formula	symmetry	system	theory	remark	result	lab value
orthorhombic lanthanum titanium trioxide	-	Ag on the Ti site, site fraction 1/8	PET-MAD-S 1.6 (machine-learned potential)	-	substitution energy 4.16 eV	-
monoclinic CdIn4Sb4S	Cm, monoclinic	Te on the Sb site (site 4 of 4), site fraction 1/12	rev-vdW-DF2	doubtful: it includes the strain energy of another functional's geometry	substitution energy -0.23 eV	-
monoclinic Sc2Cu2Hf2AsS7	P21/m, monoclinic	middle dopant–dopant configuration	r²SCAN	doubtful: the cell, or its vacuum, may be too small for this result	defect pairing energy (negative when pairing is favourable) -0.234 eV	-
monoclinic In2Al3P2As3	Cm, monoclinic	Hg on the Al site (next to 1 As and 3 P), site fraction 1/15	HSE	doubtful: it includes the strain energy of another functional's geometry	substitution energy 2.48 eV	-
Mn3Cu4Ge2	-	(10-10) film, about 12 Å thick (on the ordered crystal's own axes), with Au for the outermost Cu	HSE	-	density of states N(E) averaged over approximately E_F ± 0.2 eV 0.285 states/eV per atom; spin polarization near E_F -12.49 %; largest local spin magnetic moment μ_spin 4.111 Bohr magnetons	-
cubic TiCu2Al(110) slab	Fm-3m, cubic	d_slab = 8.4 Å	HISS	doubtful: it includes the strain energy of another functional's geometry	surface energy γ 2.05 J/m2	-
α-germanium(II) selenide	-	Mn on the Ge site, site fraction 1/16	GW (G0W0@r2SCAN)	-	computed max. energy gap near E_F 1.301 eV; computed HOMO-LUMO energy gap ΔE_HL 1.301 eV	undoped GeSe (Pnma): band gap 1.0 eV (single crystal, optical absorption)
Zr4Ni7Ge6	Im-3m	neutral Zr-on-Ni antisite (4-fold site), 34-atom cell, from the pure elements	r²SCAN	-	formation enthalpy 2.13 eV	-
orthorhombic Hg2SeTe(010) slab	Pmn21, orthorhombic	d_slab = 9.0 Å	LAK	-	E_vac − E_CBM 4.33 eV	-
tetragonal MgMo2Si2	P4/mbm, tetragonal	Ti on the Mo site, site fraction 1/12	HISS	-	density of states N(E) averaged over approximately E_F ± 0.4 eV 0.086 states/eV per atom	-
La3ZnIn2	P4/mmm	(110) surface, 10.6 Å film	BLYP	doubtful: it includes the strain energy of another functional's geometry	surface energy γ 0.62 J/m2	-
cubic Mg2ZrRh	F-43m, cubic	In on the Mg site (next to 4 Mg and 4 Zr), site fraction 1/16	vdW-DF2	doubtful: it includes the strain energy of another functional's geometry	substitution energy 0.12 eV	-